crystal & symmetry & system & method & remark & result & observed \\
\hline
AlBN$_{2}$ & #164 & at 0.5 GPa & PBE+D3(BJ) & - & hole effective mass (harmonic mean over directions) 2.571 mₑ & - \\
Ba$_{2}$LaAg$_{5}$S$_{6}$ & #12 & - & DFT-PBEsol & - & hole effective mass (harmonic mean over directions) 0.729 mₑ & - \\
Al4GeO8 & C2/m & - & DFT-PBE & - & hole effective mass (harmonic mean over directions) 4.812 mₑ & - \\
ScSi$_{2}$NbO$_{8}$ & #119 & - & RPBE & - & hole effective mass (harmonic mean over directions) 2.532 mₑ & - \\
AlGaO$_{3}$ & #161 & +3.6% biaxial strain in the (0001) plane, other dimensions held & DFT (LDA) & - & hole effective mass (harmonic mean over directions) 1.858 mₑ; elastic strain energy 40.94 meV per atom; average of the two in-plane principal stresses (tension taken as positive) 19.43 GPa & - \\
ordered Sc$_{0.5}$In$_{0.25}$Al$_{0.25}$N & #47 & - & DFT-r2SCAN & - & hole effective mass (harmonic mean over directions) 0.413 mₑ & - \\
ordered BeHg$_{1.5}$Zn$_{1.5}$S$_{4}$ & #156 & - & PW91 & doubtful: the gap is so narrow that the bands may be inverted & hole effective mass (harmonic mean over directions) 0.376 mₑ & - \\
MgCdZnO$_{3}$ & #44 & - & DFT-PBE & - & hole effective mass (harmonic mean over directions) 0.568 mₑ; G$_{Hill}$ 32.51 GPa; Hill Young's modulus E$_{H}$ 88.87 GPa; isotropic Poisson ratio (VRH) 0.367; longitudinal sound velocity v$_{l}$ (polycrystalline) 5.537 km s⁻¹ & - \\
Ba$_{3}$In$_{2}$O$_{6}$ & #139 & - & DFT (LDA) & - & hole effective mass (harmonic mean over directions) 1.176 mₑ & - \\
ilmenite-type NiTiO$_{3}$ & - & +2.4% uniaxial strain along [1-100], other dimensions held & DFT-PBE & doubtful & hole effective mass (harmonic mean over directions) 7.227 mₑ & - \\
GeBi2Te4 & - & sheet, -1% uniaxial strain along a shortest lattice vector & GLLB-SC & doubtful & hole effective mass (harmonic mean over directions) 0.467 mₑ & - \\
Sn$_{2}$OF$_{5}$ & #12 & - & DFT (LDA) & doubtful & hole effective mass (harmonic mean over directions) 2.117 mₑ & - \\
Y2TaNbO8 & C2 & -2.4% biaxial strain in the (010) plane & DFT-PBE & - & hole effective mass (harmonic mean over directions) 1.856 mₑ & - \\
WSO$_{6}$ & #99 & - & DFT-PBE & doubtful & hole effective mass (harmonic mean over directions) 1.465 mₑ & - \\
GaAlBN$_{3}$ & #156 & at 12 GPa & DFT-r2SCAN & - & hole effective mass (harmonic mean over directions) 0.589 mₑ & - \\
2H-WSe$_{2}$ & - & +1.5% biaxial strain in the (0001) plane & rev-vdW-DF2 & - & hole effective mass (harmonic mean over directions) 0.813 mₑ; elastic strain energy 6.131 meV per atom; average of the two in-plane principal stresses (tension taken as positive) 3.180 GPa & WSe2 (2H (Bernal-stacked) bilayer, P63/mmc): hole mass 0.38 m_e (few layers, 2 layers, scanning SET compressibility) \\
TlAsI4 & Cmmm & - & DFT-PBEsol & doubtful: the gap is so narrow that the bands may be inverted & hole effective mass (harmonic mean over directions) 0.264 mₑ & - \\
SiO$_{2}$ & #182 & +1.5% biaxial strain in the (11-20) plane & DFT-r2SCAN & doubtful & hole effective mass (harmonic mean over directions) 1.730 mₑ & - \\
Be4I5Br3 & P1 & -0.5% biaxial strain in the (001) plane & r²SCAN+D3(BJ) & - & hole effective mass (harmonic mean over directions) 2.741 mₑ; elastic strain energy 0.106 meV per atom; average of the two in-plane principal stresses (tension taken as positive) -0.085 GPa & - \\
NaLiCrO$_{4}$ & #63 & - & DFT-PBEsol & - & hole effective mass (harmonic mean over directions) 2.893 mₑ & - \\
ZnBi$_{2}$SiO$_{6}$ & #146 & - & DFT-PBEsol & - & hole effective mass (harmonic mean over directions) 1.329 mₑ & - \\
Cd2SnSiN4 & Pc & +1.5% shear strain between [010] and [001] & DFT-PBE & - & hole effective mass (harmonic mean over directions) 0.429 mₑ; elastic strain energy 0.696 meV per atom; shear stress 1.059 GPa & - \\
cinnabar-type HgSe & #154 & on the lattice of HgS & DFT-PBEsol & - & hole effective mass (harmonic mean over directions) 0.564 mₑ & unstrained HgSe (zinc blende, F-43m): hole mass 0.78 m_e (single value) \\
W2Mo2Se7Te & P3m1 & -4.5% biaxial strain in the (0001) plane, other dimensions held & PBE+D3(BJ) & - & hole effective mass (harmonic mean over directions) 0.698 mₑ; elastic strain energy 64.88 meV per atom; average of the two in-plane principal stresses (tension taken as positive) -12.44 GPa & - \\
Y$_{2}$GeSiO$_{7}$ & #8 & +3% uniaxial strain along [001] & DFT (LDA) & doubtful & hole effective mass (harmonic mean over directions) 3.390 mₑ & - \\
ScAl$_{5}$N$_{6}$ & #155 & - & DFT-PBE & - & hole effective mass (harmonic mean over directions) 0.500 mₑ & - \\
Cd$_{6}$S$_{5}$Se & #156 & +1.6% biaxial strain in the (10-10) plane, other dimensions held & DFT-PBEsol & - & hole effective mass (harmonic mean over directions) 0.333 mₑ; elastic strain energy 4.675 meV per atom; average of the two in-plane principal stresses (tension taken as positive) 2.004 GPa & - \\
PbMgSSe & #156 & - & DFT-PBE & - & hole effective mass (harmonic mean over directions) 0.625 mₑ & - \\
ordered WS$_{1.5}$Se$_{0.5}$ & #8 & at 2 GPa & GFN1-xTB (tight binding) & - & hole effective mass (harmonic mean over directions) 0.558 mₑ & - \\
YScTa$_{2}$O$_{8}$ & #5 & - & DFT-PBE & doubtful & hole effective mass (harmonic mean over directions) 2.101 mₑ & - \\
Ba3Zr2SnO9 & Cmmm & - & DFT-PBEsol & doubtful & hole effective mass (harmonic mean over directions) 1.152 mₑ & - \\
Sn3GeSi2N8 & Pm & - & revPBE & doubtful & hole effective mass (harmonic mean over directions) 2.597 mₑ & - \\